Simulation summary

formula, space group, case, method, result, experiment
Sc2CF2, R-3m, -, HSE06+D3(BJ), calculated band gap 1.84 eV, -
BaTaP2, R-3m, -, rev-vdW-DF2, lowest optical phonon frequency at Γ (imaginary shown as negative) 73.62 cm^-1, -
KTlCdHfS4, I222, -, PET-OMat-S+D3(BJ) (machine-learned potential), formation energy per atom -1.11 eV per atom, -
FeRbI3, P6_3/mmc, magnetic configuration: parallel, MS1, net magnetization 0.80 μB/atom, -
SiI3At, Pmn2_1, at a pressure of 2 GPa, revTPSS, directionally averaged hole effective mass (harmonic mean) 0.800 mₑ, -
La2CCl2, P-3m1, -, rVV10, lowest optical phonon frequency at Γ (imaginary shown as negative) -100.6 cm^-1, -
Al4Ni2TaTi, Pmm2, -, r2SCAN, mean atomic volume 14.3 Å³/atom, -
silver gallium ditelluride (AgGaTe2), I-42d, -, PET-MAD-S 1.6 (machine-learned potential), mean atomic volume 30.8 Å³/atom, volume 29.51 Å³/atom (diffraction)
Cd3SnTe4, Pm-3m, +1.5% shear strain between [110] and [001], r2SCAN, density of states within about 0.2 eV of the Fermi energy 0.174 states/eV per atom; strain energy 0.431 meV atom⁻¹; shear stress 0.316 GPa, -
Zn3Mg3S4Te2, P3m1, -, PBEsol, lowest optical phonon frequency at Γ (imaginary shown as negative) 22.42 cm^-1, -
Ga2Pt2ScIn, P-3m1, at a pressure of 2.5 GPa, HSE06, density of states within about 0.2 eV of the Fermi energy 0.320 states/eV per atom, -
Al4ScN5, Immm, ε_biax = -3.6% in the (001) plane, r2SCAN, optical reflectivity at a wavelength of 589 nm 18.01 %; refractive index n (λ = 589 nm) 2.475; extinction coefficient at 589 nm 0.022; refractive index n (λ = 193 nm) 2.627; extinction coefficient at 193 nm 0.634, "Al0.8Sc0.2N (wurtzite, P63mc): refractive index 2.124 (film, at 1550 nm, in the basal plane, prism coupling)"